We ran DFT-PBEsol on ZrSnSe4 (zirconium tin selenide) (Imma) (remark: doubtful: it includes the strain energy of another functional's geometry) and found that its E_f is -0.77 eV/atom.
We ran DFT-PBE on KRb3Pd6Te8 (C2) and found that its effective mass of electrons is 0.52 mₑ.
We ran DFT (LDA) on an Ag2GeS3(100) slab (Cmc21) (5.8 Å thick film) and found that its ionization potential is 5.85 eV.
Experiment gives Mo0.5W0.5Se2 (monolayer, P63/mmc) an optical gap of 1.57 eV (monolayer, 300 K, photoluminescence). We ran DFT-HSE06 on WMoSe4 (P-6m2) and found that its calculated largest energy gap near the Fermi level is 1.279 eV and its calculated E_gap (HOMO-LUMO) is 1.279 eV.
We ran WC on an InBP2(11-20) slab (P3m1) (7.3 Å thick film) and found that its ionization potential is 4.89 eV.
We ran DFT-r2SCAN on an ordered InP0.8As0.2(100) slab (I-4m2) (6.4 Å thick film) and found that its conduction band minimum below the vacuum level is 4.47 eV.
We ran DFT-PBEsol on Ga6PN5 (Cm) (remark: doubtful) and found that its static dielectric constant κ is 13.5.
We ran PBE+D3(BJ) on substitutional Sn on the In site (next to 1 In and 3 S) in ordered In0.75Ga0.25Se0.5S0.5 (P3m1) (1 out of 12) and found that its cell parameter a is 3.907 Å, its length of lattice vector c is 16.20 Å, its average distance from the dopant site to its 4 nearest neighbors is 2.676 Å and its ΔV/V (per-atom volumes) is 0.949 %.
We ran DFT-PBEsol on a neutral Pd vacancy defect in a sheet of PdTa2Se5 (palladium tantalum selenide) (32-atom host supercell) and found that its WF is 5.16 eV.
When a sheet of CuClBr (Cm) (3 layers) is calculated with DFT (LDA), the calculated bandgap is 0.00 eV.
When N substituting for O (4-fold site) in InCu3O2 (P2) (12.5% N) is calculated with DFT-PBE, the average distance from the dopant site to its 4 nearest neighbors is 1.838 Å and the ΔV/V (per-atom volumes) is -6.426 %.
We ran DFT (LDA) on VMoB4 (vanadium molybdenum boride) (Pmmm) and found that its mean density of states in a window of roughly ±0.4 eV centred on E_F is 0.446 states/eV per atom.
When a neutral C vacancy defect in Zr2CSn MAX phase (32-atom host supercell) is calculated with DFT-r2SCAN, the mean density of states in a window of roughly ±0.4 eV centred on E_F is 0.436 states/eV per atom.
We ran PET-OMat-S+D3(BJ) (machine-learned potential) on a neutral Zn vacancy defect in ordered Mg0.5Zn0.5Se (P3m1) (36-atom host supercell, chemical potentials taken from the elemental phases) and found that its formation enthalpy is 3.36 eV.
When a bct C(101) slab (I4/mmm) (H-terminated 10.8 Å slab) is calculated with DFT (LDA), the conduction band minimum below the vacuum level is 1.11 eV.
In the lab, TiO2 (rutile, P42/mnm) shows an electron affinity of 4 eV (single crystal, derived from Au barrier height, assuming effective mass 9 m0, Au Schottky barrier). When a rutile TiO2(100) slab (P42/mnm) (9.2 Å thick film) is calculated with rSCAN, the conduction band minimum below the vacuum level is 5.32 eV.